AlCl3 (C2/m, no. 12), neutral interstitial Li (Li_i), under +2.4% of biaxial strain in the (001) plane, 32-atom cell, Cl-rich
functional: r2SCAN+rVV10
remark: doubtful: it includes the strain energy of another functional's geometry
defect formation energy: 0.79 eV

AuCuSnBi(11-20) surface (P3m1, no. 156), 4.4 Å film
functional: DFT (PBEsol)
E_surf: 0.62 J/m²

PbGe (F-43m, no. 216)
functional: DFT (PBEsol)
density of states within about 0.4 eV of the Fermi energy: 0.175 states/eV per atom

CuSe2(0 1 0) surface (Pnnm, no. 58), 18.7 Å film
functional: DFT (PBE)
⟨d_NN⟩: 2.434 angstrom
extent of the slab's atomic coordinates along the surface normal: 17.16 angstrom
shortest interatomic distance d_min: 2.365 angstrom

HfTiO4 (P21), (100) surface, 14.8 Å film
functional: hybrid DFT (HSE06)
electron affinity χ: 4.48 eV

ordered Ge1.5Si1.5N4 (R-3m, no. 166), Si-site In (In_Si), 1 in 6
functional: DFT (PBEsol)
cell length a: 5.721 angstrom
cell parameter along the c axis: 14.07 angstrom
average distance from the dopant site to its 6 nearest neighbors: 2.117 angstrom
relative change in volume per atom: 4.725 %

rock-salt PbSe(1 1 0) surface (Fm-3m, no. 225), 11.0 Å film
functional: hybrid DFT (HSE06)
IP: 4.72 eV

GeSe2(0 1 0) surface (Fdd2, no. 43), 15.5 Å film
functional: PBE+D3
IP: 5.75 eV

SiS2-type BeCl2, Cl-site Br (Br_Cl), 1 in 20
functional: PET-OMat-S+D3(BJ) (machine-learned potential)
substitution energy E_sub: 0.63 eV

AlNbO4 (P2_1, no. 4)
functional: hybrid DFT (HSE06)
computed band gap E_g: 4.06 eV

gamma-TiAl (P4/mmm, no. 123)
functional: MACE-MPA-0 (machine-learned potential)
formation energy from the elements: -0.42 eV atom⁻¹
observed: formation enthalpy = -72.7 kJ/mol

RuAl2N3 (Pmmn), (010) surface, 6.2 Å film
functional: DFT (PBEsol)
density of states within about 0.2 eV of the Fermi energy: 0.564 states/eV per atom

A15 Zr3Au, neutral Zr monovacancy (V_Zr), 32-atom cell
functional: DFT (PBEsol)
remark: doubtful: the average over energy may be far from the value at the Fermi level itself, and can even change the other way
density of states within about 0.4 eV of the Fermi energy: 1.040 states/eV per atom

HfTi2NiSi4 (Pm, no. 6)
functional: PET-OMat-S (machine-learned potential)
atomic volume: 15.4 Å^3/atom

TiCuAl4 (I4/mmm), Ge substituting for Al, 1 in 16
functional: DFT (PBE)
remark: doubtful
density of states within about 0.4 eV of the Fermi energy: 0.661 states/eV per atom

θ-Al2Cu, neutral Al monovacancy (V_Al), 24-atom cell, Cu-rich
functional: PET-OMat-S (machine-learned potential)
defect formation energy: 0.75 eV